Simulation summary

With r2SCAN, we obtain for SrCuCd2F8 in Cmmm a volumetric mass density of 4.759 g cm⁻³, a mean distance to the closest neighbouring atom of 2.132 Å, an a-axis lattice constant of 7.145 Å, a lattice constant b of 7.460 Å, a lattice parameter c of 6.913 Å and an average nearest-neighbor distance at the 6-coordinate Cd site of 2.246 Å. Calculations on PtPdB in No. 10 with r2SCAN yield an a-axis lattice constant of 4.529 Å, a lattice constant b of 3.202 Å, a lattice parameter c of 5.342 Å, a volumetric mass density of 13.40 g cm⁻³, a mean distance to the closest neighbouring atom of 2.121 Å and a β (conventional cell) of 91.94 degrees. Calculations on TiCa<sub>4</sub>N<sub>4</sub> in No. 2 with r2SCAN yield a reciprocal of the direction-averaged inverse hole effective mass of 1.585 m_0. Calculations on CdI2-type hafnium diselenide (+4.5% uniaxial strain along [1-100]) with MACE-MPA-0+D3(BJ) (machine-learned potential) yield an atomic volume of 24.7 Å^3/atom. With r²SCAN-L, we obtain for Au<sub>4</sub>PtY in No. 216 a calculated electronic band gap of 0.00 eV. Calculations on BiLa<sub>6</sub>SbO<sub>6</sub> in No. 8 with MACE-MPA-0 (machine-learned potential) yield an atomic volume of 22.4 Å^3/atom. Calculations on Hg<sub>2</sub>MgSSe<sub>2</sub> in No. 36 with PBEsol yield a reciprocal of the direction-averaged inverse hole effective mass of 0.137 m_0, a Voigt–Reuss–Hill shear modulus of 14.59 GPa, an isotropic Young's modulus in the Voigt–Reuss–Hill (VRH) scheme of 40.06 GPa, a ν (Hill average) of 0.373 and a polycrystalline P-wave velocity of 3.357 km/s. With HSE06, we obtain for MgCd2Zn3Te6 in Cm (-2.25% biaxial strain in the (010) plane) a calculated electronic band gap of 1.85 eV. Calculations on VCoSi in P-62m with PBEsol yield a formation enthalpy of -0.60 eV atom⁻¹. Calculations on Pt<sub>2</sub>Y<sub>2</sub>O<sub>5</sub> in No. 84 with r2SCAN yield a K<sub>0</sub> of 162 GPa. Calculations on PtPd<sub>3</sub>CoCu<sub>5</sub> in No. 25 with MACE-MPA-0 (machine-learned potential) yield a frequency of the lowest Γ-point optical mode (negative values denote imaginary frequencies) of 48.71 1/cm. Calculations on GaScY<sub>6</sub>N<sub>8</sub> in No. 10 with HSE06 yield a calculated electronic band gap of 1.32 eV. With r²SCAN+D3(BJ), we obtain for sudovikovite (platinum diselenide) (+1% uniaxial strain along [11-20]) an atomic volume of 20.9 Å^3/atom. In the lab, unstrained PtSe2 (P-3m1) shows a volume of 20.18 Å³/atom (diffraction). Calculations on CuGaSi2O6 in R3 (-2% biaxial strain in the (0001) plane) with TASK (remark: doubtful) yield a reciprocal of the direction-averaged inverse hole effective mass of 5.942 m_0. Calculations on CoCu<sub>3</sub> in No. 71 with PBEsol yield a DOS near E<sub>F</sub> (about ±0.2 eV) of 0.949 states/eV per atom, an average electron speed at the Fermi level of 2.622 10⁵ m/s, a spin polarization P close to the Fermi level of -61.93 % and a highest spin moment of any atom of 1.349 μB. Calculations on Sc<sub>2</sub>MgGe<sub>2</sub> in No. 127 with OFR2 yield a calculated electronic band gap of 0.00 eV. With PBEsol, we obtain for AlPd<sub>3</sub> in No. 221 a formation enthalpy of -0.62 eV atom⁻¹. With MACE-MPA-0 (machine-learned potential), we obtain for Ir<sub>8</sub>Zr in No. 139 a C<sub>44</sub> of 199.4 GPa, a ν (Hill average) of 0.287, a polycrystalline P-wave velocity of 5.375 km/s, a transverse wave speed c<sub>T</sub> in a polycrystalline solid of 2.936 km/s and a Debye characteristic temperature from elastic data of 395.2 K. Calculations on AlGaN<sub>2</sub> in No. 29 with r2SCAN yield an atomic volume of 10.9 Å^3/atom. With MACE-MPA-0 (machine-learned potential), we obtain for V<sub>2</sub>HfTe<sub>4</sub> in No. 8 a K<sub>0</sub> of 43 GPa. With r²SCAN+D3(BJ), we obtain for Sn<sub>4</sub>Se<sub>5</sub>Te<sub>3</sub> in No. 156 an atomic volume of 27.0 Å^3/atom. With r2SCAN, we obtain for CrVW<sub>3</sub>N<sub>5</sub> in No. 160 (on the lattice of Nb3VCrN5) a DOS near E<sub>F</sub> (about ±0.2 eV) of 0.510 states/eV per atom. Calculations on Cu<sub>2</sub>SrBaS<sub>2</sub>F<sub>2</sub> in No. 99 with vdW-DF2 yield a reciprocal of the direction-averaged inverse hole effective mass of 1.135 m_0. With SevenNet-l3i5 (machine-learned potential), we obtain for MoTa<sub>4</sub>Si<sub>3</sub> in No. 140 a C<sub>44</sub> of 46.39 GPa, a ν (Hill average) of 0.335, a polycrystalline P-wave velocity of 5.000 km/s, a transverse wave speed c<sub>T</sub> in a polycrystalline solid of 2.489 km/s and a Debye characteristic temperature from elastic data of 331.5 K.